Computed values

(100) ScAsO$_3$ surface (space group #11)
functional: r2SCAN
surface energy: 0.1 J/m²

Al35ZrN36 (space group P3m1)
functional: r2SCAN
remark: the magnetic order is undecided
largest atomic moment: 0.27 μB
magnetisation: 0.02 T

In$_2$RhSm (space group #63)
functional: r2SCAN
remark: 4f moments left out
net magnetic moment: 0.0 μB per atom

Ba3Bi2O (space group Pbam)
functional: r2SCAN+rVV10
bulk modulus: 32 GPa

(11-20) Al$_2$Cu$_4$Ti$_3$ surface (space group #164)
functional: r2SCAN
work function: 4.3 eV

Co13Ir2 (space group P-1)
functional: r2SCAN
remark: 54% if the elements aren't told apart
share of the equilibrium shape on its main form of face: 15 %

Ag2ZnSiO4 (space group Pc)
functional: r2SCAN
formation energy: -1.6 eV per atom

Ga$_3$Ni$_5$ (space group #65)
functional: r2SCAN
bulk modulus: 188 GPa

Rb$_2$GeF$_6$ (rubidium hexafluorogermanate) (space group #164)
functional: r2SCAN
density: 4.23 g/cm³
energy above competing phases: -64 meV/atom
cohesive energy: 4.19 eV/atom

Pt$_2$CoCr (space group #123)
functional: r2SCAN
formation energy: -0.3 eV per atom

orthorhombic platinum silicide (space group #62)
functional: r2SCAN
shear modulus: 76 GPa
Young's modulus: 202 GPa

Pt$_5$Mn (space group #12)
functional: r2SCAN
largest atomic moment: 4.09 μB
magnetisation: 0.00 T
size of the spin polarisation at Fermi level: 0.00 %
lead of parallel spins over the best other order: -57.2 meV per magnetic atom

ZrSi2O6 (space group C2/c), interstitial Li
functional: the study of a defect (r2SCAN, against HSE06's band edges, with one trapped carrier's self-interaction removed)
defect's formation energy in mid-gap, under the growth that favours it: -0.98 eV
interstitial's formation energy in mid-gap, from its element: -2.40 eV

TiGeSi (space group #15), interstitial H atom
functional: r2SCAN
binding energy of one added H atom: -0.50 eV
volume that one added H atom takes up: 3.1 Å³
change of the cell's net moment with one H atom added: 0.00 μB

(100) GaPt$_3$La$_2$Si$_4$ surface (space group #115)
functional: r2SCAN
adsorption energy of whole H2S in r2SCAN: -0.55 eV

CaIrO3 (space group Pnma), (010) surface
functional: r2SCAN
adsorption energy of H by r2SCAN: -0.852 eV
adsorption energy of CO by r2SCAN: -2.13 eV
adsorption energy of H less that of CO by r2SCAN: 1.27 eV

Ni5GaAl2 (space group Cmmm)
functional: r2SCAN
shear modulus: 84 GPa
Young's modulus: 218 GPa

Hf$_3$N (space group #167), interstitial S atom
functional: r2SCAN
binding energy of one added S atom: 1.71 eV
volume that one added S atom takes up: 12.9 Å³
change of the cell's net moment with one S atom added: 0.00 μB

GaMg$_2$AgTe$_4$ (space group #121)
functional: r2SCAN
remark: no self-trapped carrier was found
hole self-trapping energy: 0.00 eV

UHf2N4 (space group Cmcm)
functional: r2SCAN
volume: 13 Å³ per atom

TiTaRe2 (space group Fm-3m)
functional: r2SCAN+rVV10
formation energy: -0.5 eV per atom

Ag2ZnGeTe2S2 (space group C2)
functional: the study of doping limits (r2SCAN, against HSE06's band edges)
n-type doping limit below the conduction-band bottom: 0.53 eV
p-type doping limit above the valence-band top: -0.03 eV

UPbBa$_2$O$_6$ (space group #225)
functional: HSE06
calculated least direct gap: 2.51 eV

GaHo$_3$O$_6$ (space group #36)
functional: r2SCAN
shear modulus: 72 GPa
Young's modulus: 188 GPa

Bi$_4$O$_4$Se$_3$ (space group #38)
functional: HSEsol
formation energy: -0.8 eV per atom

Sr$_3$MgGa$_8$Se$_{16}$O$_{48}$ (space group #1)
functional: HSE06
net magnetic moment: 0.0 μB per atom

SnLi$_2$TeO$_6$ (space group #34)
functional: G0W0 from r2SCAN (with r2SCAN's spin-orbit coupling added)
calculated least direct gap by G0W0 with spin-orbit coupling: 5.09 eV
calculated excess of the least direct gap over the band gap by G0W0 with spin-orbit coupling: 0.00 eV

LuScO2I2 (space group C2/m)
functional: the RPA on parting layers (on PBEsol's orbitals, with r2SCAN+rVV10's spacing and relaxation)
exfoliation energy by the RPA: 8.5 meV/Å²

MgBa$_2$O$_3$ (space group #15)
functional: a calculation of Ce³⁺'s light (r2SCAN+U ΔSCF and a learned potential's force constants)
width of each of Ce³⁺'s two emission bands at 300 K: 365 meV

Mn4FeSi3 (space group P-31m)
functional: r2SCAN
energy of the cheapest swap of two unlike atoms: 0.16 eV

C14 Mg$_2$Sr (space group #194)
functional: r2SCAN
formation energy: -0.1 eV per atom
lab value: formation enthalpy = -21.4 kJ/mol

CdTmCsTe$_3$ (space group #63)
functional: r2SCAN+rVV10
volume: 36 Å³ per atom
lab value: volume = 36.54 Å³/atom (293 K, diffraction)